DFT results

Q: What does SOGGA give for the (100) surface of WRh3 (I4/mmm) (3.8 Å film)?
A: The density of electronic states g(E) within roughly 0.2 eV on either side of the Fermi level is 1.349 states/eV per atom.

Q: What does PBEsol+D3(BJ) give for Bi4In3AlRb4H4 (P3m1) (remark: doubtful: the gap is so narrow that the bands may be crossed or inverted)?
A: The computed E_gap is 0.05 eV.

Q: What does rVV10 give for Mo3NbSe4Te4 (P3m1)?
A: The density of electronic states g(E) within roughly 0.4 eV on either side of the Fermi level is 0.362 states/eV per atom, the Hill shear modulus is 25.42 GPa, the Hill-averaged Young's modulus is 63.86 GPa, the elastic tensor component C11 is 124.9 GPa, the elastic tensor component C12 is 37.16 GPa and the elastic tensor component C13 is 13.85 GPa.

Q: What does vdW-DF2 give for Si substituting for Al in Ti5Al2C3 (R-3m) (1 in 8) (remark: doubtful: it includes the strain energy of another functional's geometry)?
A: The substitutional energy is 0.07 eV.

Q: What does PBEsol give for the (11-20) surface of Hf2Ta2CN3 (P-3m1) (4.6 Å film)?
A: The E_surf is 3.01 J/m2.

In experiments on CrSi2 (C40, P6222), the work function is 3.9 eV.
Task: estimate the rSCAN result for a (0001)-oriented hexagonal chromium disilicide surface (thickness t = 6.3 Å).
Answer: WF 4.28 eV

Q: What does r2SCAN give for a (100)-oriented NiPtSi surface (P4/nmm) (thickness t = 12.4 Å)?
A: The density of electronic states g(E) within roughly 0.2 eV on either side of the Fermi level is 0.304 states/eV per atom.

Task: estimate the WC result for a (110) film of VWFe2 (about 8 Å thick, with Ru for the outermost Fe).
Answer: computed E_gap 0.00 eV

Task: estimate the HSE06 result for the (110) surface of NbPt3Al2 (P4/mmm) (8.0 Å film) (remark: doubtful: it includes the strain energy of another functional's geometry).
Answer: E_surf 1.88 J/m2

Q: What does PBEsol give for a substitutional Sc impurity at the Hf site (Sc_Hf) in AlAuNiHf (P-3m1) (sublattice concentration 1/8)?
A: The density of electronic states g(E) within roughly 0.4 eV on either side of the Fermi level is 0.441 states/eV per atom.

Task: estimate the r2SCAN result for a (110)-oriented LaK2O6At surface (Fm-3m) (thickness t = 6.1 Å).
Answer: conduction band minimum below the vacuum level 4.29 eV

Q: What does PBEsol give for a substitutional Rh impurity at the Zn site (Rh_Zn) (site 3 of 3) in Mo2Zn3O9 (P21/m) (sublattice concentration 1/6)?
A: The total magnetic moment per cell is 1 Bohr magnetons and the maximum site-projected spin moment is 0.599 Bohr magnetons.

Task: estimate the PBEsol result for a substitutional As impurity at the Si site (As_Si) in Co4Mn3Si (I4/mmm) (sublattice concentration 1/4).
Answer: density of electronic states g(E) within roughly 0.4 eV on either side of the Fermi level 0.577 states/eV per atom, degree of spin polarisation around E_F 79.06 %, total magnetic moment per cell 52.97 Bohr magnetons and maximum site-projected spin moment 2.921 Bohr magnetons

Task: estimate the PET-MAD-S 1.6 (machine-learned potential) result for a neutral Te antisite on the S site (Te_S) (site 2 of 2) in Cd6S2SeTe3 (P3m1) (supercell size: 36 atoms, reference: pure elements).
Answer: energy of formation 0.32 eV

Task: estimate the HSE06 result for a (110)-oriented NiSc2La surface (P4/mmm) (thickness t = 4.6 Å) (remark: doubtful: it includes the strain energy of another functional's geometry).
Answer: E_surf 0.91 J/m2

In experiments on GeCu2O4 (I41/amd), the ordered moment is 0.89 μB (for Cu, 2 K, neutron powder diffraction).
Q: What does HSE06 give for GeCu2O4 (C2/c)?
A: The computed widest band gap in the vicinity of the Fermi level is 3.207 eV, the computed highest occupied to lowest unoccupied eigenvalue gap is 3.207 eV and the maximum site-projected spin moment is 0.763 Bohr magnetons.